Computed values

Ru-Ni-Al compound RuNi4Al5 (P4/mmm, tetragonal), uniaxial [001] strain of +1.5%
functional: r2SCAN meta-GGA
average Poisson strain: -0.542 %

nickel chromium aluminum oxide Ni2CrAl3O8 (R-3m, rhombohedral)
functional: PET-OMat-S (machine-learned potential)
atomic volume: 10 Å^3/atom

La2MoO6 (I-42m), at 3 GPa
functional: DFT (PBEsol)
atomic volume: 16 Å^3/atom
experiment: La2MoO6 (I-42m) at ambient pressure: volume = 14.85 Å³/atom (diffraction)

AlCdAsTe (R3m, rhombohedral)
functional: DFT-LDA
remark: without LO-TO splitting
top zone-centre optical mode: 330 cm-1

Ag5Cu3 (I4mm)
functional: EAM (force field)
C44: 57.21 GPa
Poisson's ratio (Voigt–Reuss–Hill average): 0.357
polycrystalline longitudinal elastic wave velocity vl: 4.274 km/s
transverse elastic wave velocity in the polycrystal: 2.014 km/s
Debye characteristic temperature from elastic data: 272.9 K

potassium gold phosphide KAu2P (I-42d, tetragonal)
functional: r2SCAN meta-GGA
theoretical bandgap energy: 1.1 eV

aluminum indium phosphide AlIn5P6 (P31m, trigonal)
functional: r2SCAN meta-GGA
mass per unit volume: 4.402 g/cm3
mean nearest-neighbour distance: 2.474 Å
lattice parameter a: 7.123 Å
lattice parameter c: 6.756 Å
average distance from the P site to its 4 nearest neighbors: 2.525 Å

Si5Se5S (Cm, monoclinic)
functional: DFT-LDA
ΔEf: -0.2 eV per atom

TaSiSe2 (P63/mmc, hexagonal)
functional: SevenNet-l3i5 (machine-learned potential)
GH: 24.45 GPa
polycrystalline Young's modulus (Hill): 64.23 GPa
C11: 102.5 GPa
C12: 61.31 GPa
C13: -2.38 GPa
C33: 200.0 GPa

K2HgSiTe4 (I-42m)
functional: HSE06 hybrid DFT
theoretical Eg (direct): 1.695 eV

Ti2FeCo9 (P4/mmm)
functional: DFT (PBEsol)
remark: without LO-TO splitting
top zone-centre optical mode: 301 cm-1

SnGeSSe3 (P21/m)
functional: rev-vdW-DF2
ΔEf: -0.3 eV per atom

iridium palladium silicide Ir2PdSi2 (P4/mbm, tetragonal)
functional: DFT (PBEsol)
density of states within about 0.2 eV of the Fermi energy: 0.335 states/eV per atom

PdYGeSi (Cmcm, orthorhombic), (010) in-plane biaxial strain of +1.5%, no out-of-plane cell relaxation
functional: WC
theoretical bandgap energy: 0.0 eV

Nb5C4N (R-3m)
functional: DFT (PBEsol)
atomic volume: 11 Å^3/atom

C16H28CuN2O2 (C2/c, monoclinic), -2.25% equibiaxial strain in (100)
functional: r2SCAN+D4
net magnetic moment μ: 0.0 μB/atom